| Compound | Space group | Case | Functional | Remark | Result | experiment |
|---|---|---|---|---|---|---|
| BaCu2O2 (barium copper oxide) | I41/amd | ε = +3% along [001], all other strain components zero | DFT-PBEsol | - | energy relative to the unstrained cell 5.539 meV/atom; uniaxial stress, positive in tension 4.202 GPa | - |
| Mo2Cr2C3 (molybdenum chromium carbide) | C2/m | ε_[010] = +1.5%, uniaxial | DFT-r2SCAN | - | density of states within about 0.2 eV of the Fermi level 0.677 states/eV per atom; energy relative to the unstrained cell 2.465 meV/atom; uniaxial stress, positive in tension 4.609 GPa | - |
| SrLiSeF | P4/nmm | - | PET-MAD-S 1.6 (machine-learned potential) | - | elastic constant C44 33.23 GPa; Poisson's ratio (Hill average) 0.257; longitudinal speed of sound in a polycrystal 4.392 km/s; transverse speed of sound in a polycrystal 2.510 km/s; elastic Debye temperature 310.3 K | - |
| Ta4Pd | I4/m | at 10 GPa | PET-OMat-S (machine-learned potential) | - | volume 17 Å³ per atom | - |
| C2H6O6 | P21/c | at 1.5 gigapascals | rVV10 | doubtful | mean electron mass 3.98 electron masses | - |
| 4H-GaSe | - | under +4.5% shear between [1-100] and [11-20] | r2SCAN+D3(BJ) | - | hole mass (harmonic mean over directions) 0.307 m_e; energy relative to the unstrained cell 5.994 meV/atom; shear stress 1.736 GPa | GaSe (P63mc): hole mass 1.17 m_e (film, 3 layers, in the basal plane, room-temperature ARPES) |
| Ni7Ge3Si | P-6m2 | - | GAM | - | density of states within about 0.4 eV of the Fermi level 0.519 states/eV per atom | - |
| Li10SiP2Se12 | P42mc | ε_[100] = +1%, uniaxial | r2SCAN+D3(BJ) | - | volume 22 Å³ per atom | - |
| IrCoNi2Al4 intermetallic | I4mm | - | DFT-r2SCAN | - | bulk modulus 196 GPa | - |
| Mg2Sc2Co intermetallic | I4/mmm | - | DFT (LDA) | - | volume 19 Å³ per atom | - |
| Pb2CuO2Cl2 | I4/mmm | - | PBEsol+DMFT | - | largest lasting moment of a d shell in the paramagnet 0.824 μB; largest instantaneous moment of a d shell 0.929 μB | - |
| Cs2ZnSi (cesium zinc silicide) | Cmcm | (001) plane strained biaxially by -2% | DFT-HSE06 | - | calculated smallest direct gap 1.035 eV; hole mass (harmonic mean over directions) 0.611 m_e; energy relative to the unstrained cell 2.471 meV/atom; mean in-plane stress, positive in tension -0.533 GPa | - |
| ZrTi3Pt4In2Sb2 | C2 | - | DFT-HSE06 | - | calculated band gap 1.3 eV | - |
| LaNiPtSn2 intermetallic | P4/nmm | - | PBEsol+DMFT | - | largest lasting moment of a d shell in the paramagnet 0.043 μB; largest instantaneous moment of a d shell 0.950 μB; mass enhancement of the quasiparticles 1.064 | - |
| Mg5Zr4 intermetallic | I4/mmm | (110) plane strained biaxially by +1% | DFT-PBEsol | - | volume 22 Å³ per atom | - |
| P4Te3S3 | Cm | - | HSE06+D3(BJ) | doubtful: it includes the strain energy of another functional's geometry | energy of formation 0.1 eV per atom | - |
| Cu4Si (copper silicide) | I4/m | ε_[110] = -0.5%, uniaxial | DFT-PBEsol | - | density of states within about 0.2 eV of the Fermi level 0.259 states/eV per atom; energy relative to the unstrained cell 0.154 meV/atom; uniaxial stress, positive in tension -0.723 GPa | - |
| Cs3VTe4 (cesium vanadium telluride) | I-43m | - | DFT-HSE06 | - | volume 49 Å³ per atom | - |
| LiTiRhSn intermetallic | F-43m | - | optPBE-vdW | - | bulk modulus 125 GPa | - |
| Mg3Si2GeP6 | C2 | - | SevenNet-l3i5 (machine-learned potential) | - | volume 22 Å³ per atom | - |
| Mg3TeSe2 | Immm | (010) plane strained biaxially by -2% | GLLB-SC | - | calculated smallest direct gap 2.460 eV | - |
| okayamalite (Ca2B2SiO7) | - | ε = +2% along [100], all other strain components zero | DFT-r2SCAN | - | calculated band gap 6.4 eV | - |
| MnGe (manganese germanide) | P6/mmm | AFM, alternating (0001) planes | HSE12s | - | calculated band gap 0.0 eV | MnGe (P213): band gap 0 eV (a metal, no gap) |
| CoNiAl intermetallic | I4mm | - | DFT-PBEsol | without LO-TO splitting | top optical phonon 333 cm⁻¹ | - |
| Sr2AlNbO6 (strontium aluminum niobium oxide) | C2/m | lattice fixed to that of Sr2TiNbO6 | DFT-HSE06 | - | calculated smallest direct gap 4.463 eV | - |
| Cs2ZnCdAs2 (cesium zinc cadmium arsenide) | P-4m2 | - | PET-OMat-S (machine-learned potential) | - | lowest optical phonon at the zone centre (negative if imaginary) 29.82 cm⁻¹ | - |
| TaTi2Se4Te2 | P3m1 | on the lattice of TaMo2Se4Te2 | r2SCAN+D3(BJ) | - | mean distance to the nearest neighbour 2.620 Å; mean distance from the Ti site to its 6 nearest neighbours 2.542 Å | - |
| Pt3RuNi4 intermetallic | Pmm2 | - | MACE-MPA-0 (machine-learned potential) | - | energy of formation 0.0 eV per atom | - |
| MgTi3N (magnesium titanium nitride) | Pm-3m | - | DFT-PBEsol | - | Poisson's ratio (Hill average) 0.253; longitudinal speed of sound in a polycrystal 7.986 km/s; transverse speed of sound in a polycrystal 4.594 km/s; elastic Debye temperature 625.7 K | - |
| 4H-SiC | P63mc | - | BLYP | - | mean electron mass 0.38 electron masses | electron mass 0.36 m_e (4H, conductivity) |
| Pb5GeO8 | P-1 | (001) plane strained biaxially by -1% | DFT-HSE06 | - | calculated band gap 3.3 eV | - |
| LaMn2GeSi | I4mm | spins alternating (110) planes | mBEEF | - | density of states within about 0.4 eV of the Fermi level 0.641 states/eV per atom; largest spin moment on one atom 3.287 μB | - |